DFT results

Task: estimate the r2SCAN meta-GGA result for Ca2Ge2O6(O2) (R3) (remark: the magnetic order is undecided).
Answer: largest atomic moment 0.57 μB, magnetisation 0.14 T and lead of parallel spins over the best other order 0.0 meV per magnetic atom

Task: estimate the HSE06 hybrid DFT result for CsSrFe3O6 (P2_1).
Answer: largest atomic moment 3.73 μB, magnetisation 0.00 T and lead of parallel spins over the best other order -264 meV per magnetic atom

Q: What does r2SCAN+U give for W2O5 (P2/m)?
A: The largest atomic moment is 0.66 μB, the magnetisation is 0.00 T, the size of the spin polarisation at Fermi level is 0.00 % and the lead of parallel spins over the best other order is -11.2 meV per magnetic atom.

Task: estimate the r2SCAN meta-GGA result for Sc2Si (R-3) (remark: the magnetic order is undecided).
Answer: largest atomic moment 0.33 μB, magnetisation 0.05 T, size of the spin polarisation at Fermi level 6 % and lead of parallel spins over the best other order 0.0 meV per magnetic atom

Q: What does r2SCAN meta-GGA give for EuTa2S6 (I4/mmm) (remark: the magnetic order is undecided)?
A: The largest atomic moment is 6.65 μB, the magnetisation is 0.33 T, the size of the spin polarisation at Fermi level is 74 % and the lead of parallel spins over the best other order is 0.0 meV per magnetic atom.

Task: estimate the r2SCAN+rVV10 result for Fe4VSe5 (P4/n).
Answer: largest atomic moment 3.06 μB and magnetisation 0.00 T

Task: estimate the r2SCAN meta-GGA result for CoAgGe (P2_1/c).
Answer: largest atomic moment 1.30 μB, magnetisation 0.00 T and size of the spin polarisation at Fermi level 0.00 %

Task: estimate the r2SCAN meta-GGA result for Ca2Fe3IrGe4 (P1).
Answer: largest atomic moment 2.67 μB, magnetisation 0.00 T, size of the spin polarisation at Fermi level 0.00 % and lead of parallel spins over the best other order -44 meV per magnetic atom

Q: What does r2SCAN meta-GGA give for Ba5CAs2 (I4_1/a) (remark: the magnetic order is undecided)?
A: The largest atomic moment is 0.05 μB, the magnetisation is 0.06 T and the size of the spin polarisation at Fermi level is 61 %.

Q: What does HSE06 hybrid DFT give for Bi2CuO4 (I4/mmm)?
A: The largest atomic moment is 0.66 μB and the magnetisation is 0.00 T.
When Bi2CuO4 (P4/ncc) is measured, the ordered moment is 0.93 μB (for Cu, 1.5 K, neutron powder diffraction).

Q: What does r2SCAN+rVV10 give for Bi2IrVTe6 (I4/mmm)?
A: The largest atomic moment is 2.00 μB, the magnetisation is 0.00 T, the size of the spin polarisation at Fermi level is 0.00 % and the lead of parallel spins over the best other order is -42 meV per magnetic atom.

Q: What does r2SCAN+U give for Ni2IrO5 (C2/c)?
A: The largest atomic moment is 1.52 μB, the magnetisation is 0.29 T, the size of the spin polarisation at Fermi level is 7 % and the lead of parallel spins over the best other order is 18 meV per magnetic atom.

Q: What does r2SCAN meta-GGA give for Sc6V6C2NH (Ima2) (remark: the magnetic order is undecided)?
A: The largest atomic moment is 1.60 μB, the magnetisation is 0.03 T and the size of the spin polarisation at Fermi level is 38 %.

Q: What does r2SCAN+rVV10 give for Cu2SiO3(SeO3) (P-1)?
A: The largest atomic moment is 0.60 μB, the magnetisation is 0.00 T and the lead of parallel spins over the best other order is -47 meV per magnetic atom.

Q: What does r2SCAN meta-GGA give for Ti3VFe4Sb4 (I-42m)?
A: The largest atomic moment is 2.01 μB, the magnetisation is 0.16 T and the size of the spin polarisation at Fermi level is 92 %.

Q: What does r2SCANh give for YMn2CmO3Te2 (C222)?
A: The largest atomic moment is 6.43 μB, the magnetisation is 0.00 T and the lead of parallel spins over the best other order is -123 meV per magnetic atom.

Task: estimate the HSE06 hybrid DFT result for Li3Fe(O2)3 (P6322).
Answer: largest atomic moment 3.94 μB, magnetisation 0.00 T and lead of parallel spins over the best other order -47 meV per magnetic atom

Task: estimate the r2SCAN+rVV10 result for Ru2O3(SO3) (P-1).
Answer: largest atomic moment 0.75 μB and magnetisation 0.00 T

Task: estimate the r2SCAN meta-GGA result for MnRhB (Pnma).
Answer: largest atomic moment 3.63 μB, magnetisation 0.00 T, size of the spin polarisation at Fermi level 0.00 % and lead of parallel spins over the best other order -144 meV per magnetic atom

Q: What does r2SCAN+rVV10 give for Ba2Sb (I4/mmm) (remark: the magnetic order is undecided)?
A: The largest atomic moment is 0.06 μB, the magnetisation is 0.03 T and the size of the spin polarisation at Fermi level is 32 %.

Q: What does r2SCAN meta-GGA give for MgHfMn2 (Cm) (remark: the magnetic order is undecided)?
A: The largest atomic moment is 3.77 μB, the magnetisation is 0.01 T and the size of the spin polarisation at Fermi level is 4 %.

Task: estimate the r2SCAN+U+rVV10 result for CoSn2O6 (Pbcn).
Answer: largest atomic moment 0.91 μB, magnetisation 0.00 T and lead of parallel spins over the best other order -8 meV per magnetic atom

Q: What does r2SCAN meta-GGA give for Cu2IrO4 (P-1)?
A: The largest atomic moment is 0.60 μB, the magnetisation is 0.00 T and the size of the spin polarisation at Fermi level is 0.00 %.

Task: estimate the r2SCAN meta-GGA result for Ti4VO5 (C2/m).
Answer: largest atomic moment 1.32 μB, magnetisation 0.00 T, size of the spin polarisation at Fermi level 0.00 % and lead of parallel spins over the best other order -142 meV per magnetic atom